At the HSE06 level, indium ruthenium oxide (In2RuO6) (P212121, no. 19) shows a largest local moment of 0.98 μ_B, a J_s of 0.00 T and a FM stabilisation energy against the most favourable competing order of -9 meV per magnetic atom.
At the r²SCAN level, zirconium iron germanide (ZrFe5Ge) (P4/nmm, no. 129) (remark: the magnetic order is undecided) shows a largest local moment of 2.86 μ_B, a J_s of 1.58 T, an absolute value of the spin polarization at E_F of 36 % and a FM stabilisation energy against the most favourable competing order of 0.0 meV per magnetic atom.
According to r²SCAN, the Mg-Mn-Ni-Al compound Mg2MnNi4Al (I4/mmm, no. 139) has a largest local moment of 3.69 μ_B, a J_s of 0.64 T, an absolute value of the spin polarization at E_F of 15 % and a FM stabilisation energy against the most favourable competing order of 38.3 meV per magnetic atom.
As measured, CoMoO6Te (P21212) has an ordered moment of 3.13 μB (for Co, 10 K, powder neutron diffraction). At the r2SCAN+U+rVV10 level, CoMoO6Te (P21212, no. 18) shows a largest local moment of 2.61 μ_B, a J_s of 0.00 T and a FM stabilisation energy against the most favourable competing order of -12 meV per magnetic atom.
At the r2SCAN+U level, chromium rhodium oxide (CrRh3O6) (R3, no. 146) shows a largest local moment of 2.42 μ_B, a J_s of 0.34 T and a FM stabilisation energy against the most favourable competing order of 1 meV per magnetic atom.
According to r2SCAN+U, Cu2MnO6SnZn2 (Pm, no. 6) has a largest local moment of 3.96 μ_B, a J_s of 0.00 T and a FM stabilisation energy against the most favourable competing order of -70 meV per magnetic atom.
At the r²SCAN level, CN2Ti2V (I4/mmm, no. 139) shows a largest local moment of 0.67 μ_B, a J_s of 0.00 T, an absolute value of the spin polarization at E_F of 0.00 % and a FM stabilisation energy against the most favourable competing order of -26 meV per magnetic atom.
At the r²SCAN level, barium iron iridium arsenide (Ba2Fe3IrAs4) (C222, no. 21) shows a largest local moment of 2.90 μ_B, a J_s of 0.11 T, an absolute value of the spin polarization at E_F of 19 % and a FM stabilisation energy against the most favourable competing order of -157 meV per magnetic atom.
When NiFe2O4 (Fd-3m) is measured, the ordered moment is 4.73 μB (for Fe, octahedral site, neutron diffraction). When NiFe2O4 (spinel, Fd-3m) is measured, the saturation magnetisation is 0.339 T (290 K). At the r2SCAN+U level, NiFe2O4 (Ima2) shows a largest local moment of 3.97 μ_B, a J_s of 0.00 T and a FM stabilisation energy against the most favourable competing order of -191 meV per magnetic atom.
At the r²SCAN level, lithium vanadium oxide (LiV4O6) (Ia-3, no. 206) (remark: the magnetic order is undecided) shows a largest local moment of 2.09 μ_B, a J_s of 0.00 T and a FM stabilisation energy against the most favourable competing order of -17 meV per magnetic atom.
At the r²SCAN level, zirconium vanadium silicide (ZrVSi) (P4/nmm, no. 129) (remark: the magnetic order is undecided) shows a largest local moment of 0.33 μ_B, a J_s of 0.00 T, an absolute value of the spin polarization at E_F of 0.00 % and a FM stabilisation energy against the most favourable competing order of -0.3 meV per magnetic atom.
At the r2SCAN+rVV10 level, MgMn2Rh2P4 (P-3m1) shows a largest local moment of 2.91 μ_B, a J_s of 0.00 T, an absolute value of the spin polarization at E_F of 0.00 % and a FM stabilisation energy against the most favourable competing order of -181 meV per magnetic atom.
At the r²SCAN level, magnesium neptunium ruthenium oxide (MgNpRuO6) (P-31c, no. 163) shows a largest local moment of 1.97 μ_B and a J_s of 0.55 T.
According to r²SCAN, Ti3CoN (Pm-3m) has a largest local moment of 1.79 μ_B, a J_s of 0.00 T, an absolute value of the spin polarization at E_F of 0.00 % and a FM stabilisation energy against the most favourable competing order of -17 meV per magnetic atom.
According to r2SCAN+rVV10, AgF2MoO4P (Cmcm, no. 63) has a largest local moment of 0.97 μ_B, a J_s of 0.00 T and a FM stabilisation energy against the most favourable competing order of -10 meV per magnetic atom.
At the r2SCAN+U level, F3Fe3O5Sn (Pm, no. 6) shows a largest local moment of 3.98 μ_B, a J_s of 0.43 T and a FM stabilisation energy against the most favourable competing order of -143 meV per magnetic atom.